SrThF6 in R-3
functional: HSE06
lowest zone-center optical phonon frequency (negative if imaginary): 35.45 1/cm

VInF3 in Pm-3m, -3% biaxial strain in the (111) plane
functional: HSE06
lattice constant a: 4.177 Å
mass per unit volume: 5.091 g/cc
⟨dNN⟩: 2.248 Å
shortest F nearest-neighbour distance: 2.089 Å
distance from F to its farthest first-shell neighbor: 2.089 Å
out-of-plane strain normal to (111): 3.689 %

rhombohedral Br6 Na1 Rb2 Tl1 in R3̄
functional: PBEsol
ΔEf: -1.35 eV per atom

trigonal S1 Se2 Sn3 Te3 in P3m1, lattice parameters set to Pt₃SSe₂Te₃ values
functional: LDA
remark: doubtful
near-Fermi-level density of states (DOS, window half-width ≈ 0.2 eV): 0.433 states/eV per atom

AuAgCu2 in P4/mmm
functional: HISS
computed E_gap: 0.00 eV

hexagonal Ag2 Hf1 in P6/mmm
functional: r2SCAN
near-Fermi-level density of states (DOS, window half-width ≈ 0.2 eV): 0.584 states/eV per atom
mean Fermi speed: 5.585 10⁵ m/s
Drude ħω_p (rms average over x, y and z): 5.369 eV
basal-plane Drude plasma energy ħω_p: 4.833 eV
Drude ħω_p (c-axis component): 6.305 eV
ρ0λ averaged over transport directions: 10.83 10⁻¹⁶ Ω m²

RbKNa4H6 in C2/m
functional: r2SCAN
mean interatomic distance between potassium and its 8 nearest neighbouring atoms: 3.031 Å
mean interatomic distance between rubidium and its 8 nearest neighbouring atoms: 3.045 Å

tetragonal Ru2 Si1 V1 in P4/mmm
functional: PBEsol
near-Fermi-level density of states (DOS, window half-width ≈ 0.2 eV): 0.686 states/eV per atom
mean Fermi speed: 3.672 10⁵ m/s
Hill-averaged shear modulus GH: 131.2 GPa
VRH Young's modulus: 340.3 GPa
elastic stiffness coefficient c11: 452.5 GPa
elastic stiffness coefficient c12: 179.4 GPa

tetragonal B2 N1 P1 in P4̄m2, (001)-plane biaxial strain: +1%
functional: r2SCAN
lattice constant a: 2.931 Å
lattice constant c: 4.118 Å
mass per unit volume: 3.126 g/cc
⟨dNN⟩: 1.748 Å
shortest N nearest-neighbour distance: 1.700 Å
distance from N to its farthest first-shell neighbor: 1.700 Å

tetragonal Mg1 Ru2 Ti1 in P4/mmm
functional: HSE06
computed E_gap: 0.00 eV

trigonal Br6 Mo1 in P3̄1m, under an applied pressure of 1.5 GPa
functional: r²SCAN+D3(BJ)
change in cell volume: -6.929 %

monoclinic Cu2 Hg1 S1 Sn1 Te3 in Cm, under an applied pressure of 1.5 GPa
functional: PBEsol
lowest zone-center optical phonon frequency (negative if imaginary): 34.29 1/cm

Ba3MoO6 in C2/m, +0.75% biaxial strain in the (001) plane
functional: r2SCAN
E_strain: 0.634 meV per atom
average in-plane stress (σxx + σyy)/2 (tensile > 0): 0.791 GPa

orthorhombic Mg3 S4 Sc1 in Cmmm
functional: PBEsol
atomic volume: 17.4 A^3/atom

orthorhombic Ag1 Al3 Ti2 in Cmmm
functional: PET-OMat-S (machine-learned potential)
bulk modulus: 104 GPa

Lu4S2TeSeH4 in C2/m
functional: PET-OMAD-S (machine-learned potential)
remark: without LO-TO splitting
maximum zone-center phonon frequency (no LO-TO splitting): 1169 1/cm

Ga5P3Sb2 in R3m
functional: PBEsol
elastic stiffness coefficient c44: 34.76 GPa
Poisson's ratio (Voigt–Reuss–Hill average): 0.261
empirical Vickers hardness estimate: 5.711 GPa
longitudinal wave velocity of the polycrystalline aggregate: 4.893 km s⁻¹
S-wave velocity of the polycrystalline material: 2.785 km s⁻¹
ΘD (elastic): 322.6 K

Sc3In3GaN7 in R3m, -1% biaxial strain in the (0001) plane
functional: r2SCAN
atomic volume: 11.4 A^3/atom

β-cristobalite SiO₂ in I4̄2d, [110], [001] shear strain component = +3.6%
functional: WC
computed Eg^dir: 5.830 eV
experiment: unstrained SiO2 (P42/mnm): optical gap = 8.75 eV (single crystal, 290 K, optical absorption threshold)

CdGa4P4Se in R3m, -0.5% uniaxial strain along [0001]
functional: r2SCAN
total (electronic + ionic) dielectric constant: 11.5

CuGa3As2Te2 in P-4m2
functional: PET-OMat-S+D3(BJ) (machine-learned potential)
remark: without LO-TO splitting
maximum zone-center phonon frequency (no LO-TO splitting): 256 1/cm

MgZnTe2 in Pmc21
functional: PBEsol
computed E_gap: 1.59 eV

pyrite-type GeN₂
functional: SevenNet-l3i5+D3(BJ) (machine-learned potential)
atomic volume: 8.8 A^3/atom

monoclinic Bi1 Ga1 Se1 in P2₁/m
functional: LDA
effective mass of electrons: 0.18 m_0